Simulation summary

Task: estimate the PW91 result for TiCoSi (No. 189).
Answer: density of states within about 0.2 eV of the Fermi level 0.756 states/eV per atom

Task: estimate the GW (G₀W₀@PBE) result for wurtzite BN.
Answer: calculated band gap 6.7 eV
As measured, BN (phase not stated) has a band gap of 6.0 eV (indirect).

Q: What does GGA-PBE give for Si2GeSn (No. 156) (uniaxial strain ε = +1.5% along [11-20])?
A: The volume is 25 Å³/atom.

Task: estimate the r2SCANh result for SnZnS2 (No. 187).
Answer: calculated band gap 1.2 eV

Task: estimate the MACE-MPA-0 (machine-learned potential) result for CsMn2P2 (No. 139) (-1.6% (001) biaxial strain).
Answer: volume 21 Å³/atom
Experiment gives unstrained CsMn2P2 (I4/mmm) a volume of 23.87 Å³/atom (diffraction).

Q: What does PET-OMAD-S (machine-learned potential) give for hexagonal Ni2In?
A: The volume is 13 Å³/atom.
Experimentally, Ni2In (P63/mmc) has a volume of 12.97 Å³/atom (diffraction).

Q: What does rSCAN give for InBP2 (No. 115)?
A: The hole mass (harmonic mean over directions) is 0.215 m_e.

Task: estimate the r²SCAN result for InGaAsSb (No. 25).
Answer: volume 29 Å³/atom